DFT (r2SCAN) predicts that tetragonal B2 Si2 U1 (P4/mmm) has a volume of 13 Å³ per atom.
DFT (r2SCAN) gives hexagonal HfZrB₄ (hafnium zirconium boride) (P6/mmm) a volume of 10 Å³ per atom.
r²SCAN+U gives monoclinic BaYFe₄O₇ (barium yttrium iron oxide) (P2₁) a volume of 14 Å³ per atom.
r²SCAN+U gives orthorhombic Cs₂VO₃ (cesium vanadium oxide) (Cmcm) a volume of 23 Å³ per atom.
DFT (r2SCAN) gives orthorhombic intermetallic Gd₈Mg₄Ni₇ (Amm2) a volume of 21 Å³ per atom.
DFT (r2SCAN) gives MnFeSiN3 (Cc) a volume of 11 Å³ per atom.
DFT (r2SCAN) gives stannite-type Cu₂FeGeS₄ a volume of 18 Å³ per atom. In the lab, it shows a volume of 18.63 Å³/atom (diffraction).
DFT (LDA) predicts that triclinic As2 O3 (P1̄) has a volume of 16 Å³ per atom. As measured, As2 O3 (P21/c) has a volume of 16.34 Å³/atom (298 K, diffraction).
r²SCAN+rVV10 gives monoclinic Mn₅WTe₈ (manganese tungsten telluride) (C2) a volume of 32 Å³ per atom.
DFT (r2SCAN) predicts that ZrCoB4 (Cmmm) has a volume of 9 Å³ per atom.
vdW-DF3-opt2 gives rhombohedral BiAlO₃ (R3c) a volume of 11 Å³ per atom.
DFT (r2SCAN) gives BaTcPF (P4/nmm) a volume of 20 Å³ per atom.
DFT (r2SCAN) gives cubic intermetallic Zr₄Pd₃Sn₄ (P4̄3m) a volume of 22 Å³ per atom.
DFT (r2SCAN) gives tetragonal NiZr₂N₂ (nickel zirconium nitride) (I4/mmm) a volume of 15 Å³ per atom.
DFT (r2SCAN) gives monoclinic Cs₂BiGaF₆ (cesium bismuth gallium fluoride) (C2/m) a volume of 23 Å³ per atom.
hybrid DFT (HSE06) predicts that orthorhombic FeTcO₃ (iron technetium oxide) (Pna2₁) has a volume of 10 Å³ per atom.
DFT (PBE) gives tetragonal AlTaO₄ (aluminum tantalum oxide) (I4₁md) a volume of 11 Å³ per atom. Experimentally, AlTaO4 (C2/m) has a volume of 11.73 Å³/atom (diffraction).
r²SCAN+U+rVV10 predicts that monoclinic AgNiCl₄ (silver nickel chloride) (P2/m) has a volume of 22 Å³ per atom.
r²SCAN+U predicts that monoclinic Cr1 Ge2 Li1 O6 (C2/c) has a volume of 11 Å³ per atom. When Cr1 Ge2 Li1 O6 (P21/c) is measured, the volume is 10.79 Å³/atom (295 K, diffraction).
hybrid DFT (HSE06) predicts that rhombohedral RbPdF₃ (rubidium palladium fluoride) (R3̄m) has a volume of 17 Å³ per atom.
r²SCAN+U gives monoclinic Li₄Fe₃CrO₈ (lithium iron chromium oxide) (C2/m) a volume of 9 Å³ per atom.
DFT (r2SCAN) gives hexagonal Y₃NiGa₃Si₂ (yttrium nickel gallium silicide) (P6̄2m) a volume of 19 Å³ per atom.
r²SCAN+rVV10 predicts that Cu3BrCl2 (Imm2) (no spin) has a volume of 20 Å³ per atom.
DFT (r2SCAN) gives tetragonal intermetallic TbMg₆Ru (P4mm) a volume of 22 Å³ per atom.
DFT (r2SCAN) gives Fe2Ni3Pt3 (R-3m) a volume of 13 Å³ per atom.
r²SCAN+U+rVV10 gives triclinic GaV₃O₆ (gallium vanadium oxide) (P1) a volume of 10 Å³ per atom.
DFT (r2SCAN) predicts that rhombohedral Ba₄PrMn₃O₁₂ (barium praseodymium manganese oxide) (R3̄m) has a volume of 14 Å³ per atom. Experiment gives it a volume of 13.85 Å³/atom (diffraction).
rev-vdW-DF2 gives triclinic Br4 Na1 Nb1 O1 (P1) a volume of 27 Å³ per atom.
DFT (r2SCAN) gives orthorhombic intermetallic HfNiBe₂ (Cmcm) a volume of 12 Å³ per atom.
DFT (r2SCAN) predicts that MnO(OH) (Pc) has a volume of 8 Å³ per atom. As measured, MnO(OH) (Pnma) has a volume of 8.72 Å³/atom (diffraction).
DFT (PBEsol) gives tetragonal CrNpO₆ (chromium neptunium oxide) (P4₂/m) a volume of 20 Å³ per atom.
DFT (r2SCAN) gives AcCmTl2Po4 (I-4m2) a volume of 40 Å³ per atom.